DFT results

Calculations on B2AsSb [R3m] with HSE06@PBE yield a calculated band gap of 1.3 eV.
Calculations on the (11-20) surface of delafossite CuRhO2 [R-3m] (4.6 Å film) with PW91 (remark: doubtful: so small a gap may close between the k-points) yield a calculated band gap of 0.0 eV. When bulk CuRhO2 (3-layer polytype, R-3m) is measured, the band gap is 1.9 eV (powder, absorption edge in diffuse reflectance).
Calculations on AlIn₂P₃ (11-20) [P3m1] (6.2 Å thick) with HSE yield a calculated band gap of 1.4 eV.
With HSE06@PBE, we obtain for ordered LiTa₀.₅Nb₀.₅O₃ [R-3] a calculated band gap of 4.8 eV.
Calculations on Hf₃SnO₈ [C2/m] with HSE yield a calculated band gap of 4.3 eV.
With GGA-PBEsol, we obtain for the (11-20) surface of Y2Sc2Si3 [P-6m2] (7.1 Å film) a calculated band gap of 0.0 eV.
Calculations on Al₃PAs₂ (11-20) [P3m1] (5.9 Å thick) with HSE03 yield a calculated band gap of 0.7 eV.
With HSE06@PBE, we obtain for GaIn₂YN₄ (010) [Cm] (5.4 Å thick) a calculated band gap of 1.5 eV.
Calculations on ScTlCaN₂ (11-20) [R3m] (5.1 Å thick) with rev-vdW-DF2 yield a calculated band gap of 1.1 eV.
With GGA-PBE, we obtain for β-Ge₃N₄ (0001) [P6₃/m] (4.7 Å thick) a calculated band gap of 0.3 eV.
With LDA (VWN), we obtain for a sheet of TaSTe [R3m] (number of layers: 2) a calculated band gap of 0.0 eV.
With GGA-PBE, we obtain for C11b AlCr₂ [I4/mmm] a calculated band gap of 0.0 eV.